Calculations on LuFe$_{4}$Ge$_{2}$ (P4$_{2}$/mnm, #136) with DFT (PBEsol) yield a density of electronic states g(E) within roughly 0.4 eV on either side of the Fermi level of 0.883 states/eV per atom, a spin polarisation of the electronic states near the Fermi level of -12.48 % and a largest atomic spin magnetic moment of 0.993 μ_B. In the lab, LuFe4Ge2 (P42/mnm) shows an ordered moment of 0.44 μB (for Fe, in the low-temperature orthorhombic phase, by neutron diffraction).
Calculations on Rh$_{4}$InSn$_{6}$ (I-42m, #121) with DFT (r2SCAN) yield a density of electronic states g(E) within roughly 0.4 eV on either side of the Fermi level of 0.355 states/eV per atom.
With DFT (PBEsol), we obtain for Pd$_{Pt}$ (next to 6 Ag and 6 Pt) in Pt$_{7}$Ag$_{2}$ (P-31m, #162) (1 of 21 replaced) a density of electronic states g(E) within roughly 0.4 eV on either side of the Fermi level of 1.105 states/eV per atom.
With optPBE-vdW, we obtain for Nb$_{Ta}$ in TaWGe (P31m, #157) (1 of 9 replaced) a density of electronic states g(E) within roughly 0.4 eV on either side of the Fermi level of 0.430 states/eV per atom.